Computed values

According to LDA, a freestanding sheet of W₂SeTe₃ (space group P2₁/m, No. 11) (2 layers) has an electron affinity of 3.84 eV. According to r2SCAN, the Fe_Ni⁰ defect (site 5 of 5) in Ni₈PtFe₃ (space group P2/m, No. 10) (24-atom cell, from the pure elements) (remark: doubtful: it includes the strain energy of another functional's geometry) has a formation energy of 0.24 eV. At the HSE06 level, Bi₂Pd₄Ca₃ (space group C2/m, No. 12) shows a density of states within about 0.2 eV of the Fermi level of 0.214 states/eV per atom. At the PBEsol level, GaIn₃Zn₈La₄ (space group Fmm2, No. 42) shows a density of states within about 0.4 eV of the Fermi level of 0.459 states/eV per atom and an energy of mixing from LaZn2In and LaZn2Ga in the Pmma structure of 7.559 meV/atom. At the r2SCAN level, GaCu₂CaGe (space group Imm2, No. 44) shows a lattice constant a of 4.038 Å, a lattice constant b of 4.118 Å, a lattice constant c of 10.44 Å, a density of 5.921 g/cm³, a mean distance to the nearest neighbour of 2.555 Å and a shortest distance between two atoms of 2.380 Å. According to HSE06, Zn₈LaCa₃ (space group P3, No. 143) has a density of states within about 0.4 eV of the Fermi level of 0.394 states/eV per atom. According to vdW-DF2, the (101̄0) facet of PtRh₂Mn₃ (space group P3̄m1, No. 164) (7.4 Å film) (remark: doubtful: it includes the strain energy of another functional's geometry) has a surface energy of 1.72 J/m2. According to PBEsol, the (0 0 1) facet of wolframite NbInO₄ (7.7 Å film) has a mean distance to the nearest neighbour of 1.920 Å, a distance between the film's outermost nuclei of 6.813 Å and a shortest distance between two atoms of 1.794 Å. At the r2SCAN level, the (1 0 1) facet of In₂Rh (space group I4/mcm, No. 140) (4.3 Å film) shows a work function of 4.21 eV. According to PBEsol+DMFT, AlMn₂Ti (space group P4/mmm, No. 123) has a largest lasting moment of a d shell in the paramagnet of 1.331 μB and a largest instantaneous moment of a d shell of 2.286 μB. At the PBEsol level, the (10-10) surface of TaReSi (space group P-62m) (11.8 Å film) shows a density of states within about 0.2 eV of the Fermi level of 0.403 states/eV per atom. At the PBEsol+DMFT level, Li substituting for Ru in Ba2LaRuO6 (space group R-3) (1 in 4) (remark: not the ground state) shows a largest lasting moment of a d shell in the paramagnet of 2.241 μB and a largest instantaneous moment of a d shell of 2.586 μB. At the PBEsol level, L12 GaFe₃ shows a density of states within about 0.4 eV of the Fermi level of 0.691 states/eV per atom, a spin polarisation near the Fermi level of -12.26 % and a largest spin moment on one atom of 2.342 μB. In experiments on GaFe3 (Fm-3m), the ordered moment is 1.7 μB (for Fe). According to r2SCAN, the (112̄0) facet of MoTi₃C₃N (space group R3m, No. 160) (4.5 Å film) has a surface energy of 3.39 J/m2. According to HISS+SOC, the (0 1 0) facet of Zn₂Cd₂MgS₅ (space group Cm, No. 8) (5.9 Å film) has an electron affinity of 3.24 eV. At the r2SCAN level, the Si_Ge⁰ defect (site 1 of 4) in GeSiC (space group P1, No. 1) (48-atom cell) shows a density of states within about 0.4 eV of the Fermi level of 0.133 states/eV per atom. According to TM, the Pt_Al⁰ defect in Al₂Pt₇CaBa₂ (space group R3̄m, No. 166) (48-atom cell) has a density of states within about 0.4 eV of the Fermi level of 0.417 states/eV per atom. At the r2SCAN level, MgCd5S2Te4 (space group Cm) shows a calculated widest gap near the Fermi level of 0.884 eV and a calculated gap between filled and empty levels of 0.884 eV. According to HSE06, PtPd₇Ge₄Si₄ (space group Cm, No. 8) (close pair) (remark: doubtful: it includes the strain energy of another functional's geometry) has an interaction energy of the pair (negative for attraction) of -0.068 eV. At the HSE06 level, the V_Mg⁰ defect in MgBaSiS₄ (space group P2₁/m, No. 11) (28-atom cell, from the pure elements) shows a formation energy of 3.71 eV. At the PET-OMat-S (machine-learned potential) level, the (1 1 0) facet of AlFe₂Mo (space group Fm3̄m, No. 225) (10.2 Å film) (remark: not the ground state) shows a surface energy of 2.19 J/m2. At the r2SCAN level, the Nb_Sn defect in stannite SnZnAg₂S₄ (1 in 4) shows a lattice constant a of 5.501 Å, a lattice constant c of 12.05 Å, a mean distance from the doped site to its 4 nearest neighbours of 2.347 Å and a change in volume per atom of -0.545 %. At the HISS level, Au₆Zr₂Sc (space group C2/m, No. 12) shows a density of states within about 0.2 eV of the Fermi level of 0.273 states/eV per atom. At the HSE06 level, the (110) surface of Ga7Al3 (space group C2/m) (15.3 Å film) shows a work function of 4.27 eV. At the rev-vdW-DF2 level, the As_In defect in φ-In₂Ag (space group I4/mcm, No. 140) (1 in 16) shows a density of states within about 0.4 eV of the Fermi level of 0.378 states/eV per atom. At the HISS level, the (112̄0) facet of CuAg₆ (space group R3̄m, No. 166) (5.7 Å film) (remark: doubtful: it includes the strain energy of another functional's geometry) shows a surface energy of 0.98 J/m2. At the vdW-DF3-opt2 level, the (11-20) surface of Au2AgZn (space group R-3m) (8.6 Å film) shows a work function of 4.75 eV. At the LDA level, a thin film exposing the (001) face of Sc₃Se (about 8 Å thick, with In for the outermost Sc) shows a density of states within about 0.2 eV of the Fermi level of 0.809 states/eV per atom. According to TM, Se substituting for O (next to 1 Fe and 1 Ti) in SrBiFeTiO6 (space group R3) (1 in 24) (remark: not the ground state) has a net spin moment of the cell of 18 μB and a largest spin moment on one atom of 3.945 μB. At the PET-OMat-S+D3(BJ) (machine-learned potential) level, the Znᵢ⁰ defect in ZnSbI (space group Cmcm, No. 63) (30-atom cell, from the pure elements) shows a formation energy of 1.43 eV. According to PET-OMAD-S (machine-learned potential), Nb₆TeS (space group Pm3̄, No. 200) has an elastic Debye temperature of 367.9 K. According to HISS, Sc₁₂Y₂Se₁₅S (space group P4̄m2, No. 115) has a density of states within about 0.4 eV of the Fermi level of 0.323 states/eV per atom.